First-principles data

With DFT (PBEsol), we obtain for HgPbSe2 in P3m1, no. 156 (remark: doubtful) a computed bandgap energy of 0.31 eV.
With DFT (PBE), we obtain for Al2GaScN4 in Pm, no. 6 (+4.5% biaxial strain in the (010) plane, other dimensions held) a computed bandgap energy of 2.58 eV.
Calculations on ilmenite-type magnesium metastannate in R-3, no. 148 (-0.5% biaxial strain in the (0001) plane) with WC yield a computed bandgap energy of 2.42 eV. As measured, MgSnO3 (phase not stated) has an optical gap of 3.38 eV (film, direct allowed, spray-deposited from 1:1 Mg:Sn solution, annealed at 500 C, Tauc plot).
Calculations on CuBa2O2Te in P4/mmm, no. 123 (+1% uniaxial strain along [001], other dimensions held) with DFT (PBE) yield a computed bandgap energy of 0.00 eV.
Calculations on Ge2SiC in P-6m2, no. 187 with GFN1-xTB (tight binding) yield a computed bandgap energy of 0.00 eV.
With HSE06@PBE, we obtain for CsYHgSe3 in Cmcm (-1% biaxial strain in the (001) plane) a computed bandgap energy of 2.30 eV. Measurements on unstrained CsYHgSe3 (orthorhombic, Cmcm) find a band gap of 2.54 eV (single crystal, (001) face, measured on (001) crystal face).
With DFT (PBE), we obtain for Pt2Ge in P63/mmc, no. 194 (at 10 GPa) a computed bandgap energy of 0.00 eV.
With WC, we obtain for Na5RbS6 in Amm2, no. 38 (-1.5% biaxial strain in the (010) plane) a computed bandgap energy of 0.67 eV.
Calculations on Ga2InP3 in Imm2, no. 44 (-1% biaxial strain in the (001) plane) with HSE06@PBE yield a computed bandgap energy of 2.11 eV.
With GW (G0W0@PBE), we obtain for boron antimonide (BSb) in F-43m, no. 216 a computed bandgap energy of 1.13 eV.
Calculations on Al4ZnPd in I422, no. 97 (+2.4% biaxial strain in the (100) plane) with DFT (LDA) yield a computed bandgap energy of 0.00 eV.
With r2SCAN+rVV10, we obtain for NbSeTe in P3m1 a computed bandgap energy of 0.00 eV.
With hybrid DFT (HSE06), we obtain for Zn2Mg2Si4P3N5 in P1, no. 1 (+2% uniaxial strain along [100]) a computed bandgap energy of 2.86 eV.
With DFT (LDA), we obtain for BaMn2As2 in I4/mmm (+1% biaxial strain in the (001) plane) a computed bandgap energy of 0.00 eV. As measured, unstrained BaMn2As2 (I4/mmm) has a band gap of 0.86 eV (single crystal, infrared transmission).
Calculations on ordered Si0.5Ge0.5O2 in Cmmm, no. 65 (on the lattice of TiGeO4) with hybrid DFT (HSE06) yield a computed bandgap energy of 2.89 eV.
With HSE06@PBE, we obtain for Al3Ga3InP7 in Cm, no. 8 a computed bandgap energy of 2.18 eV.
With r2SCAN+rVV10, we obtain for AlB3N2As2 in Pmm2, no. 25 a computed bandgap energy of 0.55 eV.
With DFT (PBE), we obtain for Au3In2 in P-3m1 (+1% biaxial strain in the (0001) plane) a computed bandgap energy of 0.00 eV.
With DFT (r2SCAN), we obtain for Bi2Mg2Ba in P-3m1, no. 164 a computed bandgap energy of 1.07 eV.
With DFT (PBE), we obtain for ZrCuBaO4 in I4mm, no. 107 a computed bandgap energy of 0.00 eV.
With DFT (PBE), we obtain for niobium phosphide (NbP) in P-6m2, no. 187 (+1% biaxial strain in the (0001) plane) a computed bandgap energy of 0.00 eV. Experimentally, unstrained NbP (I41md) has a band gap of 0 eV (a metal, no gap).
With DFT (LDA), we obtain for B6AsSb5 in P3m1, no. 156 a computed bandgap energy of 0.66 eV.
Calculations on ordered AlAs0.5Sb0.5 in R3m, no. 160 with HSE06@PBE yield a computed bandgap energy of 1.08 eV.
Calculations on Zn5PbS6 in P3m1, no. 156 (on the lattice of CdZn5S6) with PBE0 yield a computed bandgap energy of 2.46 eV.